Simulation summary

Calculations on TiO₂ [P3₂21, No. 154] with LDA yield a formation enthalpy of -3.17 eV per atom. Experimentally, TiO2 (rutile, P42/mnm) has a formation enthalpy of -945 kJ/mol (298.15 K).
Calculations on AlIn₃ [Pm3̄m, No. 221] with TPSS yield a formation enthalpy of 0.13 eV per atom.
With SevenNet-0 (machine-learned potential), we obtain for Ge₂Sb₂Se₂TeS₂ [Cm, No. 8] a formation enthalpy of -0.19 eV per atom.
Calculations on spinel CdIn₂O₄ with PBEsol+D3(BJ) yield a formation enthalpy of -1.56 eV per atom.
Calculations on Fe2P-type Pd₂Si with PBE (remark: doubtful: it includes the strain energy of another functional's geometry) yield a formation enthalpy of -0.63 eV per atom. Measurements on it find a formation enthalpy of -240 kJ/mol (298 K).
With r²SCAN+D3(BJ), we obtain for Ga₃P₂As [Cmc2₁, No. 36] (remark: doubtful: it includes the strain energy of another functional's geometry) a formation enthalpy of -0.48 eV per atom.
Calculations on Pb₂SSe [P3m1, No. 156] with PBE yield a formation enthalpy of -0.48 eV per atom.
With optB88-vdW, we obtain for a 2D sheet of Hf₂Se₃S (remark: doubtful: it includes the strain energy of another functional's geometry) a formation enthalpy of -1.45 eV per atom.
With SevenNet-0+D3(BJ) (machine-learned potential), we obtain for Nb₂O₅ [Pbam, No. 55] (remark: doubtful: it relaxed to a cell whose proportions differ from the given one's by over 8%) a formation enthalpy of -2.45 eV per atom. As measured, Nb2O5 (Ta2O5 type) has a formation enthalpy of -1904 kJ/mol (298 K).
With r2SCAN, we obtain for Th₃Rh₃Al₂Ga [Amm2, No. 38] a formation enthalpy of -0.96 eV per atom.
Calculations on NaLaAg₂Zn₂ [Cm, No. 8] with PBE (remark: doubtful: it includes the strain energy of another functional's geometry) yield a formation enthalpy of -0.12 eV per atom.
Calculations on Ga₂Al₃As₅ [Imm2, No. 44] with vdW-DF2 yield a formation enthalpy of -0.57 eV per atom.
Calculations on Si₄GeC₃ [P3m1, No. 156] with PBE yield a formation enthalpy of 0.05 eV per atom.
With PBE, we obtain for CoNiB [Ima2] (remark: doubtful: it includes the strain energy of another functional's geometry) a formation enthalpy of -0.24 eV per atom.
Calculations on WMoS2Se2 [Cm] with PBE+D3(BJ) yield a formation enthalpy of -0.80 eV per atom.
With LDA, we obtain for Sn3Si5 [Amm2] a formation enthalpy of 0.14 eV per atom.
With AM05, we obtain for TaPO5 [P4/nmm] (remark: doubtful: it includes the strain energy of another functional's geometry) a formation enthalpy of -2.54 eV per atom.
With PBE, we obtain for Ni₂AlSb [Pmn2₁, No. 31] a formation enthalpy of -0.32 eV per atom.
With PBE, we obtain for α-Si3N4 [P31c] (remark: doubtful) a formation enthalpy of -1.01 eV per atom. As measured, Si3N4 (P31c) has a formation enthalpy of -850.9 kJ/mol (α).
Calculations on Ti₄Ge₂Ni₃Si₃ [C2, No. 5] with PBEsol yield a formation enthalpy of -0.44 eV per atom.
With PBEsol, we obtain for In₂ScGaZn₂O₈ [Pm, No. 6] a formation enthalpy of -1.99 eV per atom.
With WC, we obtain for Cu₂TlSe₂ [I4/mmm, No. 139] (remark: doubtful: it includes the strain energy of another functional's geometry) a formation enthalpy of -0.23 eV per atom. Experiment gives Cu2TlSe2 (I4/mmm) a formation enthalpy of -0.2459 eV/atom (298 K, EMF of cells with a Cu+ solid electrolyte).
With SCAN, we obtain for a 2D sheet of Ge₂TeSe (remark: doubtful: it includes the strain energy of another functional's geometry) a formation enthalpy of -0.02 eV per atom.
With PET-OMat-S (machine-learned potential), we obtain for HfSnS₄ [C2/m, No. 12] (remark: doubtful: it includes the strain energy of another functional's geometry) a formation enthalpy of -0.92 eV per atom.
With r²SCAN+rVV10, we obtain for W2MoS4Se2 [Cm] (remark: doubtful: it includes the strain energy of another functional's geometry) a formation enthalpy of -0.88 eV per atom.
With PBE, we obtain for TaNbN₂ [Pmm2, No. 25] (remark: doubtful: it includes the strain energy of another functional's geometry) a formation enthalpy of -1.15 eV per atom.
With vdW-DF, we obtain for γ-GaSe (remark: doubtful: it includes the strain energy of another functional's geometry) a formation enthalpy of -0.58 eV per atom. Experimentally, GaSe (phase not stated) has a formation enthalpy of -161.2 kJ/mol.
Calculations on Nb3C2 [P4/mbm] with SCAN (remark: doubtful: it includes the strain energy of another functional's geometry) yield a formation enthalpy of -0.26 eV per atom.
With optB88-vdW, we obtain for CdHg7Zn2Te10 [P1] (remark: doubtful: it includes the strain energy of another functional's geometry) a formation enthalpy of -0.14 eV per atom.
With PBE, we obtain for Hf₄C₃N [R3̄m, No. 166] a formation enthalpy of -1.25 eV per atom.
With PBEsol, we obtain for Pb₅SSe₂Te₂ [R3m, No. 160] a formation enthalpy of -0.47 eV per atom.
Calculations on TiSi2-type TiGe₂ with r2SCAN (remark: doubtful: it includes the strain energy of another functional's geometry) yield a formation enthalpy of -0.40 eV per atom.